Simulation summary

* BiScS3(001) surface (Pnma, #62), against: Si: band alignment in G0W0 (on r2SCAN's bands) G0W0 ionization potential 6.82 eV, G0W0 electron affinity 4.45 eV, electron barrier height Φe from silicon at the most stable surface calculated with G0W0 0.17 eV, G0W0 hole injection barrier from silicon at the most stable surface 0.88 eV, lower of the G0W0 electron and hole injection barriers from silicon 0.17 eV
* NaSmF4 (P1, #1): r2SCAN modulus of rigidity 42 GPa, Young's modulus of elasticity 107 GPa
* Th4Ru7Ge6 (Im-3m), (111) surface: RPBE RPBE molecular adsorption energy of N2 -0.28 eV
* YSc2N3 (P-3m1, #164): r2SCANh computed bandgap 0.9 eV
* TiV3C2As2(01-12) surface (P3m1, #156): r2SCAN surface formation energy 1.9 J m-2
* MgPd2Ag(116) surface (I4/mmm, #139): r2SCAN surface formation energy 1.4 J m-2
* perovskite lutetium chromite: r2SCAN+U site magnetic moment (max.) 2.38 μB, magnetization 0.00 T, lowest energy among non-FM spin configurations, referenced to FM -18 meV per magnetic atom [measured: ordered moment = 2.76 μB (for Cr, at 1.5 K, by neutron diffraction, on a powder)]
* Sc2PtSi3 (Fmmm, #69): r2SCAN volume 17 A^3/atom
* MnCuGa (Imma, #74): r2SCAN total magnetic moment per atom 0.0 μB per atom
* PbTi2O6 (C2/m, #12): the RPA on the rivals' mixture (on r2SCAN's orbitals) E_RPA(compound) − E_RPA(competing phases) 24 meV/atom
* AgScO2 (P6_3/mmc, #194): r2SCAN+rVV10 modulus of rigidity 38 GPa, Young's modulus of elasticity 105 GPa
* Ge3TeSe2 (Cmc2_1, #36): HSE06+D3 E_f -0.2 eV/atom
* ordered Hf0.5Zr0.5Ge2 (Amm2, #38): PBEsol volumetric mass density 8.82 g/cc, energy above the convex hull of competing phases -1 meV/atom, electronic DOS g(EF) 0.28 per eV per atom
* In31SnN32 (Pm-3m, #221): r2SCAN computed bandgap 0.0 eV
* Ge5TeSe4 (C2/m): HSE06 computed smallest direct gap 0.29 eV, computed band gap with SOC 0.24 eV
* titanite-type CaAlSiO4F: HSE06 computed bandgap 7.3 eV
* Cu2CdO3 (Pmmn, #59): r2SCAN total magnetic moment per atom 0.0 μB per atom
* SrSc4O6 (Cmcm, #63): r2SCAN total magnetic moment per atom 0.0 μB per atom
* SrCaSi (Pnma, #62): r2SCAN+rVV10 E_f -0.6 eV/atom
* ScCuSn (P6_3mc, #186): r2SCAN total magnetic moment per atom 0.0 μB per atom
* Hf6P2N (C2/m, #12): r2SCAN E_f -1.2 eV/atom
* Ca3CuSi2 (Pnma, #62): r2SCAN+rVV10 volumetric mass density 2.77 g/cc, energy above the convex hull of competing phases 48 meV/atom, cohesion energy 3.85 eV/atom, electronic DOS g(EF) 0.55 per eV per atom
* half-Heusler TiRhSb: r2SCAN computed smallest direct gap 1.83 eV
* Ba8Ta7O24 (P-3m1, #164): r2SCAN modulus of rigidity 77 GPa, Young's modulus of elasticity 197 GPa
* SrPtCd (Pnma): r2SCAN+rVV10 modulus of rigidity 27 GPa, Young's modulus of elasticity 72 GPa
* Fe3Ir4(107) surface (I4/mmm, #139): r2SCAN surface formation energy 2.2 J m-2
* CoTcAs2O6 (C2/c): r2SCAN+U modulus of rigidity 33 GPa, Young's modulus of elasticity 83 GPa
* Cd2Sb2O7 (Imma): r2SCAN E_f -1.5 eV/atom
* Ba2Mg16Ga (R3m, #160): r2SCAN E_f -0.1 eV/atom
* Ni5(TeO3)4Br2 (C2/c), scheme: MBD-FI, parts: layers: HSE06+TS (on r2SCAN+U+rVV10's structures) E_exf (HSE06+TS) 27.3 meV Å⁻²
* Hf3Te (P4/nmm, #129): r2SCAN surface energy of the most stable facet and termination 0.07 J m-2, work function Φ for the most stable facet and termination 4.04 eV
* scandium vanadate (P2, #3), without spin polarization: r2SCAN E_f -3.0 eV/atom